First-principles data

Compound, Space group, System, experiment, Theory, Remark, V/N [Å³ per atom]
NiCo2Pt, P3m1, -1.6% uniaxial strain along [1-100], -, PBEsol, -, 11.8
B2 MgSc, Pm-3m, +2% uniaxial strain along [110], -, PBEsol, -, 22.8
AlFeLa2O6, I4/m, -1.5% biaxial strain in the (110) plane, -, PBE, "doubtful: the cells may be in different spin or electronic states, so their differences needn't come from the stated change", 11.1
tetragonal bilayer strontium ruthenate, -, -, volume 12.96 Å³/atom (diffraction), PBEsol, -, 12.9
VAl3O6, R3, -2% biaxial strain in the (0001) plane, -, PBE, -, 8.9
Al2B4N3P3, Amm2, -, -, PET-OMAD-S+D3(BJ) (machine-learned potential), -, 12.5
scheelite-type potassium perruthenate, -, +1.5% biaxial strain in the (110) plane, unstrained KRuO4 (I41/a): volume 17.03 Å³/atom (diffraction), SevenNet-0 (machine-learned potential), -, 18.5
Y6ScInN8, P2/m, -0.5% biaxial strain in the (001) plane, -, PBE, -, 14.0
Ni2La3B2N3, I4/mmm, -, volume 14.30 Å³/atom (diffraction), PBEsol, -, 13.7
GeF2 (germanium difluoride), P2_12_12_1, -1.5% biaxial strain in the (100) plane, unstrained GeF2 (P212121): volume 16.73 Å³/atom (diffraction), rev-vdW-DF2, -, 15.8
VCrLa2O6, R-3, -, -, PBEsol, not the ground state, 11.6
ordered Ge0.25Si0.75, P-4m2, +1.5% biaxial strain in the (100) plane, -, PBE, -, 21.8